Computed values

Formula & Symmetry & Case & Functional & Remark & Result & measured \\
\hline
GaBAsBi & R3m & - & r2SCAN+rVV10 & - & theoretical density 7.270 g/cm3; average nearest-neighbor distance 2.284 Å; lattice parameter along the a axis 3.338 Å; unit-cell parameter c 25.88 Å; avg. 1NN shell distance (Bi site) 2.479 Å & - \\
CoWGe2Si2 & P4/mmm & - & DFT-PBEsol & - & near-Fermi-level density of states (DOS, window half-width ≈ 0.2 eV) 0.311 states/eV per atom; free-carrier plasma energy averaged over all directions 4.426 eV; free-carrier plasma energy in the ab plane 4.763 eV; c-axis Drude plasma frequency 3.661 eV; ρ × λ (directional average) 17.12 10⁻¹⁶ Ω m²; basal-plane ρλ 15.40 10⁻¹⁶ Ω m² & - \\
LiBiTi2O6 & R3 & +1.5% biaxial strain in the (0001) plane & DFT-PBE & - & hole effective mass mh* harmonically averaged over directions 2.038 m_0 & - \\
Cu2SeSO8 & Amm2 & - & DFT-PBEsol & - & volume per atom 11.5 Å³/atom & - \\
TiCo intermetallic & Pm-3m & +1.5% biaxial strain in the (001) plane, other dimensions held & DFT (LDA) & - & net spin moment 0.00 μB/atom & - \\
Ga2AlInSe6 (gallium aluminum indium selenide) & Cm & - & SevenNet-l3i5 (machine-learned potential) & - & bulk modulus K 19 GPa & - \\
gamma-CuTi & - & - & DFT-PBE & - & lattice parameter along the a axis 3.123 Å; unit-cell parameter c 5.925 Å; theoretical density 6.403 g/cm3; average nearest-neighbor distance 2.606 Å; shortest center-to-vertex distance in the Ti coordination polyhedron 2.645 Å; maximum first-shell Ti–neighbour separation r_max 3.161 Å & a = 3.11, c = 5.89 Å (γ, B11); CuTi (amorphous): density = 6.25 g/cm³ \\
In2GaP3 & Cm & - & DFT (LDA) & - & shortest center-to-vertex distance in the Ga coordination polyhedron 2.346 Å; maximum first-shell Ga–neighbour separation r_max 2.387 Å & - \\
MgPbO2 (magnesium lead oxide) & P4mm & - & DFT (LDA) & - & calculated VBM–CBM gap 1.83 eV & - \\
TiIr3O8 & C2/m & at 5 GPa & DFT-PBEsol & - & near-Fermi-level density of states (DOS, window half-width ≈ 0.4 eV) 0.401 states/eV per atom & - \\
ordered Si0.5Ge0.5 & P-3m1 & +2.4% biaxial strain in the (11-20) plane & DFT-r2SCAN & without LO-TO splitting & maximum zone-center phonon frequency (no LO-TO splitting) 477 cm⁻¹ & Si0.5Ge0.5 (diamond-type random alloy, Fd-3m): highest zone-centre phonon = 490 cm⁻¹ (film, 300 K, Raman scattering) \\
LaYAl2O6 & R32 & - & SCAN & doubtful & hole effective mass mh* harmonically averaged over directions 1.028 m_0 & - \\